At the r2SCAN level, Y3LuAl2O9 (P31m) shows a mass per unit volume of 5.608 g cm⁻³, an average nearest-neighbor distance of 2.013 Å, an a of 5.868 Å, a unit-cell parameter c of 6.351 Å, an average distance from Lu to its 4 nearest neighbors of 2.320 Å and an average distance from Al to its 4 nearest neighbors of 1.816 Å.

According to PBE+D3(BJ), Zr3TaSe8 (P2/m) has a N(E) within ~0.4 eV of E_F of 0.297 states/eV per atom.

According to PET-OMat-S+D3(BJ) (machine-learned potential), the point defect V_{Al}⁰ (site 3 of 4) in ordered AlSe0.25S0.75 (P3m1) (32-atom cell, from the pure elements) has a defect formation energy of 2.64 eV.

At the PBEsol level, the (110) surface of monoclinic GaAlO3 (C2/m) (11.6 Å film) shows a CBM depth below vacuum of 3.94 eV.

According to PBEsol, Ir3Rh (C2/m) has a volume per atom of 13.9 Å³/atom.

According to LDA, the point defect Cd_{In} (site 1 of 3) in ordered In1.5Al0.5O3 (R3) (1 in 12) has an a of 5.301 Å, a unit-cell parameter c of 13.97 Å, an average nearest-neighbor distance at the 6-coordinate dopant site of 2.252 Å and a relative change in mean atomic volume of 0.595 %.

According to PBEsol, the point defect V_{Ge}⁰ (14-fold site) in W2Ge3 (I4/mmm) (25-atom cell) has a N(E) within ~0.4 eV of E_F of 0.580 states/eV per atom.

At the PET-OMat-S (machine-learned potential) level, a (010)-oriented FeNiB2 surface (P21/m) (6.0 Å film) shows an E_surf of 2.81 J m⁻².

According to PBE+D3(BJ), the point defect As_{Se} in PtSeTe (P3m1) (1 in 9) has a N(E) within ~0.4 eV of E_F of 0.314 states/eV per atom.

Experiment gives bulk NbAs2 (C2/m) a band gap of 0 eV (a metal, no gap). At the rSCAN level, a (100)-oriented NbAs2 surface (C2/m) (16.4 Å film) shows a theoretical VBM–CBM gap of 0.00 eV.

At the PBE+D3(BJ) level, a nanosheet of ordered BiSbSe0.5Te2.5 (Cm) (2 layers) (remark: doubtful) shows an ionization potential (IP) of 4.92 eV.

At the PBE+D3(BJ) level, the point defect Cl_{S} in ordered Zr0.5Hf0.5SSe (P-3m1) (1 in 8) shows an a of 3.667 Å, a unit-cell parameter c of 11.86 Å, an average nearest-neighbor distance at the 3-coordinate dopant site of 2.681 Å and a relative change in mean atomic volume of -0.002 %.

According to WC, B2CS (R3m) has a theoretical VBM–CBM gap of 0.80 eV.

At the PET-OMAD-S+D3(BJ) (machine-learned potential) level, BiSb7Te3Se3 (Cm) shows a ΔE_f of -0.13 eV atom⁻¹.

According to LAK, the point defect Au_{Al} in TaAl3 (Pm-3m) (1 in 24) has a N(E) within ~0.4 eV of E_F of 0.489 states/eV per atom.

At the PBE+D3(BJ) level, a neutral Al vacancy in SbAlSe3 (P3m1) (35-atom cell) (remark: doubtful: the moment doesn't fit the electron count, so bands are partly filled on this k-mesh) shows a net spin magnetic moment per cell of 0.753 μ_B and a max. atomic spin moment m_s of 0.035 μ_B.